When monoclinic KRbSiF2Cl4 (Cm) is calculated with WC, the mixing enthalpy with respect to C2/m Rb2SiF2Cl4 and C2/m K2SiF2Cl4 is 2.337 meV per atom.
Experimentally, unstrained Bi2Te3 (R-3m) has a volume of 33.87 Å³/atom (diffraction). We ran r²SCAN+rVV10 on rhombohedral Bi2Te3 (R-3m) (uniaxially strained by +3% along [11-20]) and found that its average volume per atom is 35 Å3/atom.
When cubic Pt4AlGa3 (Im-3m) is calculated with DFT-PBEsol, the formation energy from the elements is -0.6 eV atom⁻¹.
We ran SevenNet-0 (machine-learned potential) on L21 MnRh2Sn and found that its lowest optical-branch frequency at the BZ center (negative for an imaginary mode) is 90.51 1/cm.
When rhombohedral BaMg3C4N8 (R-3m) is calculated with PET-OMAD-S (machine-learned potential) (remark: doubtful: the cell and its end members may not have kept one structure), the mixing enthalpy with respect to R-3m MgCN2 and R-3m BaCN2 is 91.29 meV per atom.
We ran DD-PBE0 on cubic NaBaBiWO6 (F-43m) and found that its calculated energy band gap is 3.0 eV.
When tetragonal RhPt5 (P4/mmm) is calculated with MACE-MPA-0 (machine-learned potential), the average volume per atom is 15 Å3/atom.
When epsilon-Cu3Sn (Pmmn) is calculated with HISS (remark: without LO-TO splitting), the highest Γ-point phonon frequency is 211 1/cm.
We ran PET-OMat-S (machine-learned potential) on monoclinic Sn2TiSe6 (C2/m) (remark: doubtful: it includes the strain energy of another functional's geometry) and found that its formation energy from the elements is -0.5 eV atom⁻¹.
When tetragonal V5RuGe2 (P-4m2) is calculated with hybrid DFT (HSE06), the electronic density of states near the Fermi level (within about 0.2 eV) is 0.380 states/eV per atom.
When cubic SrCaAuBi (F-43m) is calculated with DFT (r2SCAN), the lowest optical-branch frequency at the BZ center (negative for an imaginary mode) is 37.13 1/cm.
When monoclinic PbZn5S4Te2 (Cm) is calculated with DD-r²SCANH+SOC, the calculated energy band gap is 2.2 eV.
We ran DFT-PBEsol on Sr2Zn4AlGaGe2 (Amm2) (remark: doubtful: it relaxed to a cell whose proportions differ from the given one's by over 8%) and found that its longitudinal sound velocity vl (polycrystalline) is 4.591 km/s, its speed of sound (shear waves, polycrystal) is 2.757 km/s and its Debye temperature from elastic constants is 336.3 K.
We ran DFT-PBEsol on rhombohedral Rh4Bi4SeS3 (R3) and found that its formation energy from the elements is -0.5 eV atom⁻¹.
We ran DFT-PBEsol on NiAlP (F-43m) (remark: without LO-TO splitting) and found that its highest Γ-point phonon frequency is 321 1/cm.
When Sc2GeSe (R-3m) is calculated with DFT (r2SCAN), the formation energy from the elements is -1.4 eV atom⁻¹.